Simulation summary

| formula | space group | system | method | remark | computed band-gap energy [eV] | experiment |
|---|---|---|---|---|---|---|
| SnSiO4 | Cmmm, #65 | -3% biaxial strain in the (001) plane | GW (G0W0@PBE) | - | 4.74 | - |
| WPF | P-6m2, #187 | at 1 GPa | MS2 | - | 0.00 | - |
| germanium dioxide (GeO2) | C2, #5 | - | HSE06@PBE | - | 5.29 | GeO2 (rutile, P42/mnm): band gap 4.68 eV (10 K, optical absorption) |
| ZnGeN2 | P21/c | - | DFT (PBEsol) | - | 1.39 | ZnGeN2 (Pna21): band gap 3.4 eV (direct) |
| InGa2Al3N6 | Cm, #8 | -1.2% biaxial strain in the (010) plane | HSE06@PBE | - | 3.38 | - |
| antifluorite magnesium germanide | - | - | DFT (PBEsol) | doubtful: the gap is so narrow that the bands may be crossed or inverted | 0.08 | band gap 0.57 eV |
| cubic SrSnO3 | Pm-3m | at 4 GPa | GW (G0W0@PBE) | - | 3.39 | SrSnO3 (Pnma) at ambient pressure: band gap 4.1 eV |
| AuZn2 | Fm-3m, #225 | - | DFT (PBE) | - | 0.00 | - |